Simulation summary

Crystal, Symmetry, Case, experiment, Theory, Remark, Result
NbCu, No. 129, -, -, SevenNet-l3i5 (machine-learned potential), without LO-TO splitting, top optical phonon 235 cm⁻¹
VCrFe4, No. 216, -, -, optB88-vdW, doubtful: it includes the strain energy of another functional's geometry, energy of formation 0.14 eV per atom
ScInCS, No. 10, +1.5% axial strain in the [001] direction, -, OFR2, -, theoretical band gap 0.00 eV
Mg2TaN3, C2/c, -0.75% uniaxial strain along [010], -, HSE, -, lattice constant a 9.464 Å; lattice constant b 6.107 Å; lattice constant c 5.684 Å; density 6.175 g/cm³; mean distance to the nearest neighbour 2.003 Å; shortest distance from N to its first shell of neighbours 1.911 Å
ordered Hf0.75Zr0.25Cu, No. 123, -, -, r²SCAN, -, density of states within about 0.2 eV of the Fermi level 0.655 states/eV per atom; spin polarisation near the Fermi level 22.55 %
LaZn2, No. 74, "under biaxial strain of +1.5% in the (010) plane, other dimensions fixed", -, GGA-PBEsol, -, mean distance to the nearest neighbour 2.778 Å; shortest distance from Zn to its first shell of neighbours 2.604 Å; longest distance from Zn to its first shell of neighbours 2.788 Å
Cr4Mo3, No. 12, "(001) biaxial strain, ε = +2.25%", -, r²SCAN, -, "density of states within about 0.2 eV of the Fermi level 0.707 states/eV per atom; energy relative to the unstrained cell 18.88 meV/atom; mean in-plane stress, positive in tension 9.846 GPa"
SrPtBr6, No. 166, -, -, PET-OMat-S+D3(BJ) (machine-learned potential), -, elastic constant C11 9.41 GPa; elastic constant C12 8.79 GPa; elastic constant C13 16.57 GPa; elastic constant C33 51.97 GPa; elastic constant C44 18.61 GPa
Sc4In3Ge, No. 25, -, -, GGA-PBEsol, -, density of states within about 0.2 eV of the Fermi level 0.880 states/eV per atom
MnIr4CuAl2, P4/mmm, -, -, GAM, -, energy of formation -0.50 eV per atom
CoCu2, No. 164, "(0001) biaxial strain, ε = +1.5%", -, GGA-PBEsol, -, density of states within about 0.2 eV of the Fermi level 0.801 states/eV per atom; mean Fermi velocity 3.844 10⁵ m/s; spin polarisation near the Fermi level -56.78 %; largest spin moment on one atom 1.525 μB; magnetocrystalline anisotropy (positive for an easy axis) 0.025 meV/atom; magnetocrystalline anisotropy per volume (positive for an easy axis) 0.358 MJ/m³
BeHg2Te3, Cmc21, -, -, DD-r2SCANH, -, theoretical band gap 1.06 eV
Hf2S3, No. 12, -, -, HSE, -, theoretical band gap 0.00 eV
AgSc3As2Te2, P-4m2, -, -, HSE, -, theoretical band gap 1.58 eV
ordered AuAlS1.5Te0.5, No. 5, -, -, SCAN, doubtful: it includes the strain energy of another functional's geometry, energy of formation -0.65 eV per atom
Si3NbC2N2, No. 160, -, -, GGA-PBEsol, -, density of states within about 0.2 eV of the Fermi level 0.246 states/eV per atom
C6H8As2, No. 14, -, -, r2SCAN+D3(BJ), -, theoretical band gap 1.20 eV
SrY2S3, No. 164, "P3m1-ordered, unlike-pair fraction 17%", -, MACE-MPA-0 (machine-learned potential), doubtful: a label or description may not fit the structure that was computed, energy relative to the P-3m1 order with 33% unlike pairs 9.665 meV/atom
Mg2Hg3Zn2Te7, No. 160, -, -, BLYP, doubtful: it includes the strain energy of another functional's geometry, energy of formation -0.51 eV per atom
CoPtNi2Si5, No. 44, -, -, TM, doubtful: it includes the strain energy of another functional's geometry, energy of formation -0.42 eV per atom
BaMgPb, No. 129, -, -, r²SCAN, -, volume 34.2 Å³ per atom
ordered In0.875Ga0.125Se0.5S0.5, No. 156, "(0001) biaxial strain, ε = -1.5%", -, TPSS, -, theoretical band gap 0.98 eV
VCr2Mn3, No. 123, -, -, MACE-MPA-0 (machine-learned potential), -, energy of formation -0.08 eV per atom
MnSe, No. 164, "under biaxial strain of +2% in the (0001) plane, other dimensions fixed", MnSe (F-43m): band gap = 3.4 eV (film), mTASK, -, theoretical smallest direct gap 3.116 eV